Computed values

compound & symmetry & system & functional & remark & result & experimental value \\
\hline
alpha-copper gallium oxide & - & $\mathrm{Mo_{Ga}}$, Mo doping level: 14.3% & RS-DDH & - & calculated widest gap near the Fermi level 1.910 eV; calculated gap between filled and empty levels 1.910 eV; net spin moment of the cell 3 μB; largest spin moment on one atom 2.512 μB & undoped CuGaO2 (R-3m): band gap = 2.55 eV (powder, optical absorption) \\
MgAl2O4 & Cmcm & B substituting for Al, 1 in 12 & r2SCAN+rVV10 & - & calculated widest gap near the Fermi level 5.607 eV; calculated gap between filled and empty levels 5.607 eV & - \\
triclinic BiTi$_{5}$Mg$_{3}$O$_{15}$ & P1 & middle dopant–dopant configuration & hybrid DFT (HSE06) & - & calculated widest gap near the Fermi level 2.300 eV; calculated gap between filled and empty levels 2.300 eV & - \\
monoclinic ZnCd$_{5}$S$_{5}$Te & Cm & $\mathrm{Cl_{S}}$ (site 3 of 5), 1 out of 15 & mTASK & - & calculated widest gap near the Fermi level 2.000 eV; calculated gap between filled and empty levels 0.000 eV & - \\
orthorhombic cadmium telluride (CdTe) & Pmmn & $\mathrm{Mg_{Cd}}$ (site 2 of 2), 1 out of 12 & hybrid DFT (HSE06) & - & calculated widest gap near the Fermi level 1.638 eV; calculated gap between filled and empty levels 1.638 eV & undoped CdTe (zincblende, F-43m): band gap = 1.49 eV (298 K, direct) \\
tetragonal Be$_{2}$SSe & I$\bar{4}$2d & $\mathrm{Sb_{S}}$, 1 out of 8 & hybrid DFT (HSE06) & doubtful: differences from other cells or methods may come from unequal k-meshes, smearings or other settings & calculated widest gap near the Fermi level 1.369 eV; net spin moment of the cell 1 μB; largest spin moment on one atom 0.438 μB & - \\
rock-salt ScN & Fm-3m & Mo substituting for Sc, 1 in 16 & hybrid DFT (HSE06) & - & calculated widest gap near the Fermi level 0.391 eV; calculated gap between filled and empty levels 0.000 eV & undoped ScN (Fm-3m): band gap = 0.9 eV \\
B-V2O5 & C2/c & Rh substituting for V, 25% Rh & hybrid DFT (HSE06) & - & calculated widest gap near the Fermi level 1.421 eV; calculated gap between filled and empty levels 0.721 eV & undoped V2O5 (Pmmn): band gap = 2.1 eV \\
chalcopyrite AgGaSe2 & I-42d & In substituting for Ga, 1 in 8 & hybrid DFT (HSE06) & - & calculated widest gap near the Fermi level 1.328 eV; calculated gap between filled and empty levels 1.328 eV & undoped AgGaSe2 (chalcopyrite, I-42d): band gap = 1.8 eV (298 K) \\
tetragonal FeCrTl$_{2}$F$_{6}$ & I4/mmm & - & MN15 & - & calculated widest gap near the Fermi level 4.634 eV; calculated gap between filled and empty levels 4.634 eV; largest spin moment on one atom 3.763 μB & - \\
orthorhombic Ga$_{3}$In$_{2}$BAs$_{6}$ & Pmm2 & - & HISS & - & calculated widest gap near the Fermi level 1.042 eV; calculated gap between filled and empty levels 1.042 eV & - \\
rhombohedral TaBiBa$_{2}$O$_{6}$ & - & $\mathrm{Ga_{Ta}}$, 1 out of 4 & DFT (r2SCAN) & - & calculated widest gap near the Fermi level 1.499 eV; calculated gap between filled and empty levels 0.053 eV & TaBiBa2O6 (R-3): band gap = 3.2 eV (film, 40 nm, optical absorption) \\
H$_{3}$OBr & - & neutral $\mathrm{V_{Br}}$ in a sheet, simulation box of 35 atoms & hybrid DFT (HSE06) & - & calculated widest gap near the Fermi level 3.764 eV; calculated gap between filled and empty levels 1.578 eV; net spin moment of the cell 1 μB; largest spin moment on one atom 0.028 μB & - \\
wolframite-type MgWO4 & P2/c & Rh substituting for Mg, 1 in 4 & DFT (r2SCAN) & - & calculated widest gap near the Fermi level 1.029 eV; calculated gap between filled and empty levels 0.000 eV & undoped MgWO4 (P2/c): band gap = 4.95 eV (77 K, excitation threshold of thermally stimulated luminescence) \\
monoclinic Al$_{4}$Ga$_{2}$P$_{5}$As & Cm & $\mathrm{Sn_{Al}}$ (site 3 of 4), 1 out of 12 & DFT (r2SCAN) & - & calculated widest gap near the Fermi level 1.754 eV; calculated gap between filled and empty levels 0.000 eV & - \\
trigonal barium metatantalate (BaTa$_{2}$O$_{6}$) & P$\bar{3}$1m & - & hybrid DFT (HSE06) & - & calculated widest gap near the Fermi level 5.923 eV; calculated gap between filled and empty levels 5.923 eV & BaTa2O6 (orthorhombic): band gap = 4.1 eV \\